Calculated properties

TiZnBi, (001)-oriented slab, film thickness ca. 14 Å, Miller indices {001} in the underlying tetragonal lattice, Sb substitution at the outermost Bi positions; HSE03+SOC; vacuum work function: 4.36 eV
TaPt2 in I4/mmm, (110) surface, 11.9 Å film; HSE06; vacuum work function: 4.99 eV
IrPt₈(0 0 1) slab in I4/mmm, 5.8 Å thin film; optPBE-vdW; vacuum work function: 5.86 eV
Co₅Pt₂(0 0 1) slab in C2/m, 11.4 Å thin film; N12; vacuum work function: 4.29 eV
rutile VO2 in P42/mnm, (110) surface, 9.6 Å film; PBEsol; vacuum work function: 5.33 eV; vs expt.: VO2 (P21/c): work function = 4.81 eV
ScPd₃Au₃(0001) slab in R3̄, 9.3 Å thin film; r2SCAN+SOC; vacuum work function: 4.83 eV
RuIrO₄(1 1 0) slab in I4₁md, 11.2 Å thin film; PBEsol; vacuum work function: 5.80 eV
MnCr2TaO8, (010) film, about 10 Å thick (on the ordered crystal's own axes), with S for the outermost O; r²SCAN (remark: doubtful: the cells may differ in a second way, such as a distortion that only some of them made, so their differences needn't come from the stated change); vacuum work function: 5.80 eV
MgY₂Ag, (110)-oriented slab, thickness ≈ 10 Å, Cd substituted for the outermost Ag; PBEsol; vacuum work function: 3.75 eV
TaNb₂W₃(1 1 0) slab in P4/mmm, 4.5 Å thin film; PBEsol; vacuum work function: 4.60 eV
Ta₂Nb₃Ru(0 1 0) slab in Cmmm, 6.8 Å thin film; r²SCAN; vacuum work function: 4.54 eV
La4Ag3Sn in I4/mmm, (100) surface, 5.4 Å film; LDA; vacuum work function: 3.13 eV
WAlO₄(0 1 0) slab in Cmmm, 13.3 Å thin film; SCAN+rVV10 (remark: doubtful); vacuum work function: 5.25 eV
TiPt₂Zn₂(1 0 0) slab in C2/m, 9.2 Å thin film; PBEsol; vacuum work function: 4.34 eV
Ca₂Zn₃(1 0 0) slab in Immm, 4.4 Å thin film; r²SCAN; vacuum work function: 2.83 eV
Hf₃Ge₂(1 0 1) slab in P4/mbm, 4.9 Å thin film; r²SCAN; vacuum work function: 4.18 eV
VW(0 0 1) slab in P4/nmm, 12.2 Å thin film; r2SCAN+SOC; vacuum work function: 4.18 eV
Pt₂CuAl(1 0 0) slab in I4/mmm, 8.0 Å thin film; r²SCAN; vacuum work function: 4.95 eV
RbCuCl₃(1 0 0) slab in I4/mcm, 3.5 Å thin film; r²SCAN; vacuum work function: 6.11 eV
YRuZn₂(1 0 0) slab in I4/mmm, 8.0 Å thin film; r²SCAN; vacuum work function: 3.63 eV
Sc₂Ir₃Ga(101̄0) slab in P3̄m1, 11.5 Å thin film; OFR2; vacuum work function: 3.95 eV
Ti3FeRh2 in P4/mmm, (101) surface, 11.2 Å film; HISS; vacuum work function: 3.31 eV
Zr2MoB6 in P6/mmm, (10-10) surface, 13.9 Å film; SG4; vacuum work function: 4.03 eV
BaGa in I4/mmm, (100) surface, 14.6 Å film; LDA; vacuum work function: 2.62 eV
Sc₃CoGa₃Sn₂(101̄0) slab in P6̄2m, 6.0 Å thin film; r²SCAN; vacuum work function: 4.03 eV
RuIrCo₃(0 1 0) slab in Imm2, 5.3 Å thin film; vdW-DF-cx; vacuum work function: 4.86 eV
Au₅Cu(1 1 0) slab in P4/mmm, 8.1 Å thin film; PBEsol; vacuum work function: 5.13 eV
LaBi₃, (100)-oriented slab, t_film ≈ 9 Å, surface ∥ parent {110}_tet; HSE06; vacuum work function: 3.63 eV
Ta2CN in Cmc21, (110) surface, 12.4 Å film; r2SCAN+SOC; vacuum work function: 2.97 eV
GaS(0 1 0) slab in Pnnm, 9.3 Å thin film; AM05; vacuum work function: 4.54 eV; vs expt.: GaS (P63/mmc): work function = 5.8 eV (ultraviolet photoemission in ultrahigh vacuum)
Mg3YCu3 in P63/m, (0001) surface, 8.7 Å film; HSE06; vacuum work function: 3.63 eV
YAg2Al2 in P4/nmm, (110) surface, 8.5 Å film; HSE06; vacuum work function: 4.12 eV